| crystal | space group | experiment | method | remark | result |
|---|---|---|---|---|---|
| CuGaSe2, doped with 10^19.23 cm⁻³ Be, grown at 490 °C with anion share 1 and copper share 1 | - | - | VASP (PBEsol with hybrid band edges) | in holes, at the solubility limit | base-10 logarithm of the doping limit per cm³ 16.93 |
| 1T-platinum disulphide | P-3m1 | - | hybrid DFT (HSE06) | - | theoretical lowest direct bandgap 1.68 eV |
| As4 Br1 Na1 O6 | P6/mmm | - | r2SCAN+rVV10 | - | net magnetic moment μ 0.00 μB/atom |
| Ru1 Sb1 Th1 | F-43m | - | DFT (PBE) | - | net magnetic moment μ 0.00 μB/atom |
| Ga4 O12 Sn1 Zr2 | C2/m | - | DFT (r2SCAN) | - | net magnetic moment μ 0.00 μB/atom |
| 4-fold coordinated vacancy with a neighboring Ti atom in Y2O3 at a relative chemical potential Δμ(O) of −4 eV | - | - | hybrid DFT (HSE06) | - | trap depth of the first electron 2.40 eV; relaxation energy for the first trapped electron 1.21 eV; effective U 0.153 eV; binding energy E_bind 0.514 eV |
| Ga-doped Si (10^20.2 cm⁻³) grown at 1100 °C | - | - | VASP (PBEsol with hybrid band edges) | - | log₁₀ of the hole density in cm⁻³ 20.20; acceptor level EA 0.0431 eV; thermodynamic supersaturation 0.181 eV |
| As2 B2 O7 Rb2 | R-3m | - | DD-r2SCANH with spin-orbit coupling | - | theoretical energy gap 7.11 eV |
| Cs1 Hg1 Sb1 Se3 | P21/c | Cs1 Hg1 Sb1 Se3 (Cmcm): band gap = 1.6 eV (powder, diffuse reflectance) | hybrid DFT (HSE06) | - | theoretical lowest direct bandgap 2.35 eV |
| chalcopyrite magnesium silicon arsenide | I-42d | - | DFT (r2SCAN) | - | E_f -0.42 eV/atom |
| LiTaSe3 | C2 | - | DFT (r2SCAN) | - | ρ 6.00 g/cm^3; ΔE vs. competing phases -1 meV per atom; cohesive energy 4.43 eV/atom |
| Gd1 Pd1 Zn1 | P-62m | - | DFT (r2SCAN) | - | E_f -0.71 eV/atom |
| lead metastannate | Fd-3m | PbSnO3 (phase not stated): density = 8.1 g/cm³ | DFT (r2SCAN) | - | ρ 8.29 g/cm^3; ΔE vs. competing phases 179 meV per atom; cohesive energy 4.38 eV/atom; Fermi-level density of states 0.34 per eV per atom |
| Ge1 O21 Sr7 Ti6 | R-3 | - | hybrid DFT (HSE06) | - | theoretical energy gap 3.55 eV |
| β-lithium alanate | - | - | rev-vdW-DF2 | - | net magnetic moment μ 0.00 μB/atom |
| GaSb–AlSb alloy (40% AlSb) doped with Be to 10^19.65 cm⁻³ and grown at 700 °C at anion share 0.6 | - | - | Our DFT code (r2SCAN) | - | log₁₀ of the hole density in cm⁻³ 19.65; acceptor level EA 0.0177 eV; log10 of the compensating charge density in e/cm³ 13.8; log₁₀(solubility/cm⁻³) 20.23; thermodynamic supersaturation -0.277 eV |
| NdInTe4 | P4/nbm | - | r2SCAN+rVV10 | - | ρ 6.38 g/cm^3; ΔE vs. competing phases 153 meV per atom |
| Mo12 Ru6 Se24 Sn1 | P-1 | - | DFT (r2SCAN) | - | ρ 6.74 g/cm^3; ΔE vs. competing phases 44 meV per atom; cohesive energy 4.55 eV/atom; Fermi-level density of states 0.27 per eV per atom |
| Al1 Ga1 P1 S1 | R3m | - | r2SCAN+rVV10 | - | net magnetic moment μ 0.00 μB/atom |
| Σ3(111) grain boundary in niobium with two segregated boron atoms | - | - | VASP (PBEsol) | - | ΔE_seg -1.23 eV per solute; grain boundary embrittling potency -0.537 eV per solute; excess free volume per unit boundary area 0.537 Å |
| Hf1 I6 K2 | R-3 | - | r2SCAN+rVV10 | - | ρ 4.60 g/cm^3; ΔE vs. competing phases 18 meV per atom; cohesive energy 3.25 eV/atom |
| (0001) In2 N1 Ti2 surface | P-3m1 | - | r2SCAN+rVV10 | - | surface energy per unit area 0.68 J m-2 |
| F4 Li2 Pd1 | I4/m | - | hybrid DFT (HSE06) | - | theoretical lowest direct bandgap 4.24 eV |
| B2 Ir3 Pr1 | P6/mmm | - | DFT (r2SCAN) | - | E_f -0.69 eV/atom |